DFT results

At the LDA level, GeSiO4 [Cmmm, no. 65] (sheared by +4.5% between the [001] and [010] axes) (remark: without LO-TO splitting) shows a highest Γ-point phonon frequency of 896 1/cm. According to PBE, V3PdCu3In [P4mm, no. 99] has an electronic density of states near the Fermi level (within about 0.2 eV) of 0.789 states/eV per atom. According to PBEsol, W3Mo4 [R3m, no. 160] has a unit cell dimension a of 4.441 Å, a unit-cell parameter c of 19.07 Å, a density ρ of 14.31 g/cm^3, an average nearest-neighbour interatomic distance of 2.719 Å, a shortest W nearest-neighbour distance of 2.719 Å and a longest W bond length in the first coordination shell of 2.726 Å. According to PBE+D3(BJ), SnSi4C5 [R3m, no. 160] (-1.5% isotropic strain within the (10-10) plane) has a m_e* of 0.36 m₀. At the PBEsol level, Al2PAs [P3m1, no. 156] (-4.5% (11-20) biaxial strain, out-of-plane dimension fixed) shows a lowest zone-center optical phonon frequency (negative if imaginary) of 39.76 1/cm, a mean electronic dielectric constant ε_∞ of 8.914 and a static refractive index n(0) averaged over directions of 2.986. According to PBEsol, ThS2 [Pnma, no. 62] (in the unit cell of ThSe2) has a lowest zone-center optical phonon frequency (negative if imaginary) of 20.11 1/cm. Experimentally, LaNi5 (P6/mmm) at ambient pressure has a volume of 14.42 Å³/atom (diffraction). According to PBEsol, CaCu5-type LaNi5 [P6/mmm, no. 191] (under 16 GPa) has an average volume per atom of 13 A^3/atom. At the PBE+D3(BJ) level, tetragonal AgI (+1.5% isotropic strain within the (001) plane) shows a lowest zone-center optical phonon frequency (negative if imaginary) of 27.80 1/cm. At the PBEsol level, EuCuP [P63/mmc, no. 194] shows a largest local magnetic moment (spin contribution) of 6.693 Bohr magnetons. Measurements on SrTiO3 (Pm-3m) find a Poisson's ratio of 0.236. Measurements on SrTiO3 (perovskite, Pm-3m) find a longitudinal speed of sound of 8.029 km/s (298 K, Hill average of single-crystal elastic constants, ultrasonic pulse), a transverse speed of sound of 4.77 km/s (isotropic aggregate) and a Debye temperature of 689.6 K (298 K, from elastic constants, from room-temperature elastic constants). According to MACE-MPA-0 (machine-learned potential), SrTiO3 [R3m, no. 160] has a single-crystal elastic constant C44 of 44.46 GPa, a ν_H of 0.289, a speed of sound (longitudinal, polycrystalline) of 6.600 km/s, a polycrystalline transverse sound velocity of 3.593 km/s and an elastic-constant Debye temperature T_D of 515.8 K. According to LDA, MgB2ZrO6 [R-3, no. 148] has a computed band gap of 4.3 eV. According to PBE, MgCdZn3O5 [R3m, no. 160] (remark: without LO-TO splitting) has a highest Γ-point phonon frequency of 601 1/cm. According to LDA, VSnS4 [C2/m, no. 12] (remark: doubtful) has an average volume per atom of 19 A^3/atom. At the PBE+D3(BJ) level, W2MoS6 [Cm, no. 8] (-1.2% isotropic strain within the (001) plane) shows an average volume per atom of 17 A^3/atom. According to PET-OMat-S (machine-learned potential), GeSi5C6 [P31m, no. 157] (-0.5% isotropic strain within the (10-10) plane) has an average volume per atom of 11 A^3/atom. According to PBE, MoRu [P-6m2, no. 187] (-1.2% isotropic strain within the (0001) plane) has an electronic density of states near the Fermi level (within about 0.2 eV) of 0.873 states/eV per atom, a mean Fermi velocity ⟨v_F⟩ of 5.276 10⁵ m/s, an E_strained − E_unstrained of 7.543 meV/atom and a mean in-plane normal stress in the tension-positive convention of -7.324 GPa. According to PBEsol, Pb2HfTiO6 [P4/mmm, no. 123] has a computed band gap of 1.6 eV. At the PBE level, VSi4C4Sn [Imm2, no. 44] shows an electronic density of states near the Fermi level (within about 0.2 eV) of 0.411 states/eV per atom, a spin polarisation in the vicinity of the Fermi level of 26.51 % and a largest local magnetic moment (spin contribution) of 1.655 Bohr magnetons. According to PBEsol, HgPb3STe3 [Pmm2, no. 25] (remark: doubtful: the gap is so narrow that the bands may be inverted) has a m_e* of 0.15 m₀. At the r2SCAN level, MgPbZr2S6 [Pmm2, no. 25] shows an enthalpy of formation of -1.4 eV/atom. At the vdW-DF-cx level, GeSi3 [Fmm2, no. 42] (remark: doubtful: the gap is so narrow that the bands may be crossed or inverted) shows a computed band gap of 0.1 eV. According to SevenNet-l3i5 (machine-learned potential), Ca2BiNbO6 [I4/m, no. 87] has an average volume per atom of 14 A^3/atom. At the LDA level, Ge2SiN4 [P21/m] (+2.4% biaxial strain in the (001) plane, other dimensions held) shows a m_e* of 0.33 m₀. According to PET-MAD-S 1.6+D3(BJ) (machine-learned potential), Cs2Cd2Cl3Br3 [Pmm2, no. 25] (remark: without LO-TO splitting) has a highest Γ-point phonon frequency of 252 1/cm.